DFT results

Within MACE-MPA-0 (machine-learned potential), Pb₃SSeTe [#107] is found to have a mean atomic volume of 31.4 Å³ per atom.
In2Ga4TeS3Se2 [Cm] was studied in r2SCAN+D3(BJ), where its theoretical density equals 4.666 g cm⁻³, its average nearest-neighbor distance ⟨dNN⟩ equals 2.430 Å, its a-axis lattice constant equals 16.96 Å, its lattice parameter b equals 3.815 Å, its cell parameter along the c axis equals 10.23 Å and its β (conventional cell) equals 106.9 °.
NbMoN (niobium molybdenum nitride) [#129] (ε_biax = +1% in the (001) plane) was studied in vdW-DF3-opt2, where its density of states N(E) averaged over approximately EF ± 0.2 eV equals 0.326 states/eV per atom, its E(ε) − E(0) equals 4.869 meV per atom and its mean biaxial stress (tension positive) equals 6.287 GPa.
Within hybrid DFT (HSE06), BaMg₂Au intermetallic [#63] is found to have a theoretical E_gap of 0.00 eV.
Within PET-MAD-S 1.6 (machine-learned potential), W₆MoSn intermetallic [#200] is found to have a mean atomic volume of 16.5 Å³ per atom.
Within MS-B86bl, barium disilicide [#191] (ε_biax = -3% in the (112̄0) plane) is found to have a mean atomic volume of 24.1 Å³ per atom. In the lab, unstrained BaSi2 (P6/mmm) shows a volume of 26.87 Å³/atom (diffraction).
Co3CuN [Pm-3m] was studied in optB86b-vdW (remark: without LO-TO splitting), where its top zone-centre optical mode equals 625 cm^-1.
Within EV93, Cd₅S₃SeTe [#44] (remark: doubtful) is found to have a hole effective mass (harmonic mean over directions) of 0.662 m₀.
CsAlH₂ (cesium aluminum hydride) [#63] was studied in DFT-LDA (remark: doubtful: it includes the strain energy of another functional's geometry), where its formation energy per atom equals -0.27 eV atom⁻¹.
Within DFT (PBEsol), HfV₄W intermetallic [#216] is found to have an electron-phonon resistivity at 300 K of 121.2 uOhm cm.
Within DFT (PBEsol), Na₂CsSbSeS₃ [#8] is found to have a formation energy per atom of -0.82 eV atom⁻¹.
Within DFT (PBEsol), Sn₂GeSi [#25] (-0.75% [010] uniaxial strain) is found to have a mean atomic volume of 27.6 Å³ per atom.
Within LAK, RuNiMgGa intermetallic [#216] (at the lattice parameters of RuNiZnGa) is found to have a density of states N(E) averaged over approximately EF ± 0.2 eV of 0.355 states/eV per atom, an average Fermi velocity of 6.336 10⁵ m/s and a maximum local spin moment of 0.000 μB.
MgVGe (magnesium vanadium germanide) [#129] (pressure: 6 GPa) was studied in WC, where its theoretical E_gap equals 0.00 eV.
Within DFT-LDA, NaAuS2 [Pmmm] is found to have a formation energy per atom of -0.49 eV atom⁻¹.
TiAuCuZn intermetallic [#216] was studied in HSEsol (remark: without LO-TO splitting), where its top zone-centre optical mode equals 237 cm^-1.